## K$_{3}$Ca$_{2}$PuO$_{6}$ (space group C2/m)
HSE06 results
calculated VBM–CBM gap: 3.2 eV

## KNaGdNbO$_{5}$ (space group P4/nmm)
HSE06 results
calculated VBM–CBM gap: 4.7 eV

## Mg$_{2}$CdZn$_{2}$Se$_{5}$ (space group Imm2)
HSE06 results
calculated VBM–CBM gap: 2.5 eV

## CsSmZnTe$_{3}$ (space group Cmcm)
HSE06 results
remark: 4f levels left out
calculated VBM–CBM gap: 2.0 eV

## MoO$_{3}$ (space group Pc)
GW (G₀W₀@r²SCAN) results
calculated VBM–CBM gap: 3.8 eV
experimental value: MoO3 (orthorhombic layered, Pnma): band gap 3.0 eV

## Tl$_{3}$Mn$_{2}$ZrSe$_{6}$ (space group C2/m)
HSE06 results
calculated VBM–CBM gap: 0.0 eV

## Zr4SnN3 (space group P63/mmc)
HSE06 results
calculated VBM–CBM gap: 0.0 eV

## RbNaHfS$_{3}$ (space group C2/c)
HSE06 results
calculated VBM–CBM gap: 3.1 eV

## TmAuGe (space group P6$_{3}$mc)
HSE06 results
remark: 4f levels left out
calculated VBM–CBM gap: 0.0 eV

## CuPd$_{2}$O$_{4}$ (space group Fd$\bar{3}$m)
HSE06 results
calculated VBM–CBM gap: 0.0 eV

## Cu$_{6}$AuGa$_{2}$ (space group Immm)
r2SCAN results
calculated VBM–CBM gap: 0.0 eV

## Sr$_{4}$BiSbO (space group Cmcm)
HSE06 results
calculated VBM–CBM gap: 1.5 eV

## C$_{3}$H$_{6}$N$_{6}$O (space group P2$_{1}$/c)
HSE06 results
calculated VBM–CBM gap: 4.3 eV

## BaScAs (space group P4/nmm)
r²SCAN+rVV10 results
calculated VBM–CBM gap: 0.0 eV

## LaCuTe2 (space group P2/m)
HSE06 results
calculated VBM–CBM gap: 1.0 eV

## Mo$_{2}$O$_{2}$(PO$_{4}$)(P$_{2}$O$_{7}$) (space group C2/c)
HSE06 results
calculated VBM–CBM gap: 0.3 eV